Simulation summary

At the MACE-MPA-0 (machine-learned potential) level, PdPtSi2 (P21/m) shows a shear modulus (VRH average) of 65.70 GPa and a Young's modulus E in the Hill approximation of 173.9 GPa.

At the GGA-PBE level, TiMoN2 (P-6m2) (fixed ZrMoN2 cell) shows an average DOS within approximately ±0.2 eV of the Fermi level of 0.593 states/eV per atom and a mean magnitude of the group velocity on the Fermi surface of 1.965 10⁵ m/s.

According to r²SCAN, Na2MoO4 (Cmcm) (fixed Na2CrO4 cell) has an electron effective mass m* of 3.65 mₑ.

At the PET-OMat-S (machine-learned potential) level, AlGa3N2P2 (P3m1) (biaxial ε∥ = +1.6%, (0001) plane) shows an energy relative to the unstrained structure of 4.989 meV atom⁻¹ and a mean in-plane stress (negative in compression) of 3.044 GPa.

According to r²SCAN, CsAsF6 (R-3) has an electron effective mass m* of 0.87 mₑ.

According to PET-OMAD-S (machine-learned potential), PbSnSTe (R3m) (at 1 gigapascals) has an average volume per atom of 27.7 Å³/atom.

At the GGA-PBEsol level, Mn2CoNiSb2 (R3m) shows a formation energy of -0.14 eV/atom.

In the lab, AlP (F-43m) shows a formation enthalpy of -166.5 kJ/mol (single crystal, 298 K). According to GGA-PBEsol, cubic AlP has a formation energy of -0.58 eV/atom.

According to PET-OMat-S (machine-learned potential), HfZrO4 (P-4m2) (+1.2% [001]/[110] shear strain) has an energy relative to the unstrained structure of 0.069 meV atom⁻¹ and a shear component of the stress tensor of 0.159 GPa.

At the PET-OMAD-S (machine-learned potential) level, Na2TiWO6 (R3) shows a shear modulus (VRH average) of 48.56 GPa, a Young's modulus E in the Hill approximation of 128.0 GPa, an elastic stiffness constant C11 of 220.9 GPa, an elastic stiffness constant C12 of 81.48 GPa, an elastic stiffness constant C13 of 62.89 GPa and an elastic stiffness constant C33 of 201.3 GPa.

At the r²SCAN level, Pb2SiC (Cm) shows a calculated band gap of 0.00 eV.

When CsCl (Pm-3m) is measured, the band gap is 8.3 eV. At the HSE06@PBE level, rock-salt CsCl (Fm-3m) shows a calculated min. direct gap of 6.210 eV.

Experimentally, CeNi5 (P6/mmm) at ambient pressure has a volume of 13.62 Å³/atom (diffraction). According to MACE-MPA-0 (machine-learned potential), CeNi5 (P6/mmm) (P = 12 GPa, starting space group Imm2) has an average volume per atom of 12.9 Å³/atom.

According to GGA-PBE, Hf2TiCN2 (P3m1) (biaxial ε∥ = -0.5%, (11-20) plane) has a lattice parameter a of 3.180 Å, a unit-cell edge length c of 7.683 Å, a mass per unit volume of 10.93 g/cm³, an average nearest-neighbor distance ⟨dNN⟩ of 2.208 Å, a shortest bond length from N to its first coordination sphere of 2.205 Å and a longest N bond length in the first coordination shell of 2.324 Å.

According to PW91, an atomically thin sheet of ScFeCl6 (+1% equibiaxial in-plane strain) has a total magnetic moment per atom of 0.62 Bohr magnetons per atom.

As measured, ZrO2 (P21/c) has a formation enthalpy of -3.78 eV/atom (monoclinic, 298 K). According to GGA-PBE, monoclinic ZrO2 (P21/c) has a formation energy of -3.58 eV/atom.

At the GGA-PBEsol level, LiBiO3 (R3c) (remark: doubtful) shows a total (electronic + ionic) dielectric constant of 18.1.

According to SevenNet-l3i5 (machine-learned potential), HfTa2Fe (P4/mmm) has a formation energy of -0.06 eV/atom.

At the r²SCAN+rVV10 level, Ta3CN2 (Amm2) shows an average DOS within approximately ±0.4 eV of the Fermi level of 0.225 states/eV per atom.

At the GGA-PBE level, In2PAs (Cm) (+2% [100] uniaxial strain) shows an average volume per atom of 28.3 Å³/atom.

At the r²SCAN+D3(BJ)-ATM level, HfZr4O10 (R-3m) (at 15 gigapascals) shows an electron effective mass m* of 0.86 mₑ.

At the PBE+D3(BJ) level, TiPtSe4 (P-3m1) shows an average DOS within approximately ±0.4 eV of the Fermi level of 0.316 states/eV per atom.

According to rev-vdW-DF2, GeBiSbS4 (R3m) has a formation energy of -0.36 eV/atom.

At the r²SCAN level, Li3TaSe2Te2 (F-43m) (remark: doubtful) shows an electron effective mass m* of 1.62 mₑ.